Calculated properties

At the HSEsol level, LN-type TiZnO3 shows a theoretical band gap of 4.61 eV. As measured, TiZnO3 (R-3) has a band gap of 3.1 eV. According to r2SCAN, orthorhombic Zn2MgO3 (Immm, orthorhombic) has a theoretical band gap of 2.38 eV. Experiment gives Zn2MgO3 (alloy, P63mc) a band gap of 3.99 eV (film, optical transmission). At the DD-RSH-CAM with spin-orbit coupling level, Cs4NiPdSbP3 (P21/m) shows a theoretical band gap of 1.63 eV. At the r2SCAN level, orthorhombic RbGeCl3 (Pnma, orthorhombic) shows a theoretical band gap of 3.39 eV. In the lab, RbGeCl3 (P21/m) shows an optical gap of 3.9 eV (powder, UV-visible absorption edge). According to DD-r2SCANH with spin-orbit coupling, W4Mo3Te6S8 (P-3) has a theoretical band gap of 0.98 eV. According to r2SCAN, 2H-NiAgO2 (P63/mmc, hexagonal) has a theoretical band gap of 0.00 eV. At the r2SCAN level, orthorhombic SnAl2Cu13S16 (Pmm2, orthorhombic) shows a theoretical band gap of 0.00 eV. At the HSE06 level, Zn2ZrMo4N8 (P2/c) shows a theoretical band gap of 1.00 eV. According to DD-r2SCANH, orthorhombic BeMgSiO4 (Cmcm, orthorhombic) has a theoretical band gap of 9.27 eV. At the r2SCAN+U level, triclinic V2TiCrCa4O12 (P-1, triclinic) shows a theoretical band gap of 0.58 eV. According to r2SCAN, trigonal Re5TiO18 (P-3m1, trigonal) has a theoretical band gap of 0.00 eV. According to HSE06, orthorhombic HgSr2As2 (Cmc21, orthorhombic) has a theoretical band gap of 0.70 eV. According to HSE06, triclinic TiHf7O16 (P1, triclinic) has a theoretical band gap of 4.75 eV. At the HSE06 level, rhombohedral Tl3GeTe3 (R-3, rhombohedral) shows a theoretical band gap of 1.32 eV. According to HSEsol, monoclinic TiAlYBaO6 (Cm, monoclinic) has a theoretical band gap of 3.72 eV. At the HSE06 level, tetragonal In3CuP2Te2 (P-4m2, tetragonal) shows a theoretical band gap of 0.81 eV. According to HSE06, Y4C3 (I-43d) has a theoretical band gap of 1.15 eV. At the HSE06 level, monoclinic ZrDyNS2 (C2/m, monoclinic) (remark: 4f levels left out) shows a theoretical band gap of 2.24 eV. According to HSE06, tetragonal NiGe2O6 (P42/mnm, tetragonal) has a theoretical band gap of 1.59 eV. According to r2SCAN, trigonal Na4C4As (P-3m1, trigonal) has a theoretical band gap of 0.00 eV. At the HSE06 level, monoclinic MoVCuO6 (C2, monoclinic) shows a theoretical band gap of 0.42 eV. According to HSE06, cubic Cr3Mg13S16 (Im-3, cubic) has a theoretical band gap of 1.27 eV. According to HSE06, triclinic In7BiSb2Te6 (P1, triclinic) has a theoretical band gap of 0.94 eV. According to r2SCAN+rVV10, trigonal Be2MgB2 (P-3m1, trigonal) has a theoretical band gap of 0.00 eV. At the HSE06 level, tetragonal SnTi2SrO6 (I4mm, tetragonal) shows a theoretical band gap of 2.11 eV. At the HSE06 level, ZnAu2O4 (I41/amd) shows a theoretical band gap of 2.49 eV. According to DD-RSH-CAM, CF-type Al2CaO4 has a theoretical band gap of 8.78 eV. At the r2SCAN level, triclinic Al10NiMgTl2F36 (P-1, triclinic) shows a theoretical band gap of 3.69 eV. According to HSE06, orthorhombic RuMgN2 (Pna21, orthorhombic) has a theoretical band gap of 0.00 eV. At the r2SCAN+rVV10 level, monoclinic GeAs2Te4 (Cm, monoclinic) shows a theoretical band gap of 0.29 eV. At the HSE06 level, tetragonal SnGaSbO6 (P42nm, tetragonal) shows a theoretical band gap of 3.03 eV. At the HSE06 level, monoclinic SrTl2Sb4Si4O20 (Pc, monoclinic) shows a theoretical band gap of 4.30 eV.